Simulation summary

LDA run on As2Te3 in C2/m, +1.6% uniaxial strain along [100], other dimensions held (remark: doubtful: the gap is so narrow that the bands may be inverted) finished: electron effective mass m* = 0.16 m0; vs expt.: unstrained As2Te3 (C2/m): electron mass = 0.36 m_e (300 K)
PBE+D3(BJ) run on ZrVS2Se2 in Pm, +1% uniaxial strain parallel to [001] finished: cell volume per atom = 20.2 Å3/atom
PET-MAD-S 1.6+D3(BJ) (machine-learned potential) run on ordered Mg0.5Cd0.5WO4 in P2, under uniaxial strain of +3.6% in the [001] direction, other dimensions fixed finished: strain-induced change in total energy = 11.74 meV/atom, stress along the uniaxial loading direction (positive for tension) = 8.689 GPa
HSE06 run on ordered Mg0.5Cd0.5Cl2, sheet, at the lattice parameters of MgZnCl4 finished: calculated direct band gap = 5.936 eV
rigid-ion Morse (force field) run on argutite (GeO2), biaxially strained by +1.6% in the (001) plane finished: cell volume per atom = 9.6 Å3/atom; vs expt.: unstrained GeO2 (P42/mnm): volume = 9.26 Å³/atom (diffraction)
MACE-MPA-0+D3(BJ) (machine-learned potential) run on rutile SnO2 finished: ΔE relative to P6222 = -495.2 meV/atom
PBEsol run on TaGeSi in P3212, biaxially strained by +2% in the (11-20) plane finished: lattice strain perpendicular to the (11-20) planes = -0.917 %
PBE run on SnTi2O6 in C222 (remark: without LO-TO splitting) finished: highest optical phonon frequency at Γ = 937 cm⁻¹
PBE+D3(BJ) run on ordered Ga2S1.5Se1.5 in P2/m, at the lattice parameters of Al4S3Se3 finished: avg. NN distance rNN = 2.430 angstrom, average distance from the Ga site to its 6 nearest neighbors = 2.547 angstrom
r²SCAN run on Ca2CoV2O8 in Cmce finished: magnetic moment per atom = 0.00 μB/atom
r²SCAN run on ordered Si0.5Ge0.5 in Pmna, biaxially strained by -3% in the (001) plane finished: calculated band gap = 0.30 eV; vs expt.: Si0.5Ge0.5 (alloy, amorphous): optical gap = 1.45 eV (film, hydrogenated a-Si,Ge:H, about 50 at.% Ge, glow discharge, Tauc plot)
PBEsol run on pyrite-type CdSe2, biaxially strained by +1% in the (001) plane finished: electron effective mass m* = 0.39 m0